At the r2SCAN+U+rVV10 level, Ruddlesden–Popper SrTb₂Fe₂O₇ shows a volume of 12.2 Å³ per atom. In the lab, it shows a volume of 12.42 Å³/atom (diffraction).

According to r2SCAN+U, NiFe₁₀O₁₆ (space group #20) has a volume of 10.8 Å³ per atom.

According to r2SCAN, Ni₂RhIn₃ (space group #65) has a volume of 18.0 Å³ per atom.

At the r2SCAN+U level, CuBeO2 (space group P-4m2) shows a volume of 8.7 Å³ per atom.

According to r2SCAN+rVV10, AgTiIO₆ (space group #149) has a volume of 12.8 Å³ per atom.

At the r2SCAN level, Hf₃TiN₅ (space group #12) shows a volume of 11.3 Å³ per atom.

According to r2SCAN+rVV10, Mg4BAsSe4 (space group P4/mmm) has a volume of 19.5 Å³ per atom.

According to r2SCAN, FePt₂ (space group #139) has a volume of 14.4 Å³ per atom.

At the r2SCAN+rVV10 level, PtWCl6 (space group P-1) shows a volume of 26.9 Å³ per atom.

At the r2SCAN level, SrGaSn5 (space group Cmc21) shows a volume of 31.1 Å³ per atom.

According to r2SCAN, TiV₆CrRu₈ (space group #221) has a volume of 13.6 Å³ per atom.

At the r2SCAN+rVV10 level, Ge₂SiS₆ (space group #43) shows a volume of 22.8 Å³ per atom.

According to r2SCAN+rVV10, PtO(SeO₄) (space group #82) has a volume of 11.3 Å³ per atom.

At the r2SCANh level, AgSbO₃ (silver antimonate) (space group #12) shows a volume of 14.0 Å³ per atom. Measurements on AgSbO3 (Fd-3m) find a volume of 13.44 Å³/atom (298 K, diffraction).

At the r2SCAN+rVV10 level, ZrAsF (space group #7) shows a volume of 17.1 Å³ per atom.

According to r2SCAN, WMnCo₂ (space group #63) (no spin) has a volume of 11.6 Å³ per atom.